Computed values

Task: estimate the DFT-PBEsol result for CsTlSe in P4/nmm, No. 129.
Answer: volume 37.0 Å³ per atom

Task: estimate the SevenNet-0 (machine-learned potential) result for Cs2LiGaF6 in Fm-3m.
Answer: volume 16.4 Å³ per atom
When Cs2LiGaF6 (P-3m1) is measured, the volume is 17.20 Å³/atom (diffraction).

Task: estimate the PET-MAD-S 1.6+D3(BJ) (machine-learned potential) result for Al$_5$C$_3$N in P6$_3$mc, No. 186 (-1% (0001) biaxial strain).
Answer: volume 11.0 Å³ per atom
Experimentally, unstrained Al5C3N (P63mc) has a volume of 11.22 Å³/atom (diffraction).

Task: estimate the PET-MAD-S 1.6 (machine-learned potential) result for Mg$_2$V$_2$O$_7$ in C2/m, No. 12.
Answer: volume 12.1 Å³ per atom
When Mg2V2O7 (P-1) is measured, the volume is 12.13 Å³/atom (diffraction).

Task: estimate the MS-PBEl result for CuAgCdSnS$_4$ in I$\bar{4}$, No. 82.
Answer: volume 23.3 Å³ per atom

Q: What does PET-OMAD-S (machine-learned potential) give for ZrSi$_2$C$_3$ in Imm2, No. 44 (-1.5% [010] uniaxial strain)?
A: The volume is 12.0 Å³ per atom.

Task: estimate the DFT (r2SCAN) result for K$_2$AlH$_5$ in P4/mmm, No. 123.
Answer: volume 15.4 Å³ per atom

Task: estimate the DFT-PBEsol result for Sn$_5$Si$_3$ in Cm, No. 8.
Answer: volume 28.8 Å³ per atom

Task: estimate the MS-PBEl result for BaCaSb$_2$N$_2$ in P$\bar{4}$m2, No. 115.
Answer: volume 22.3 Å³ per atom

Task: estimate the vdW-DF3-opt2 result for ScZrRhCu in F-43m.
Answer: volume 17.0 Å³ per atom

Q: What does DFT-PBEsol give for CaZn in Pm-3m?
A: The volume is 23.5 Å³ per atom.

Q: What does DFT-PBEsol give for corundum V2O3 in R-3c (+1% biaxial strain in the (11-20) plane)?
A: The volume is 9.5 Å³ per atom.
As measured, unstrained V2O3 (R-3c) has a volume of 9.86 Å³/atom (diffraction).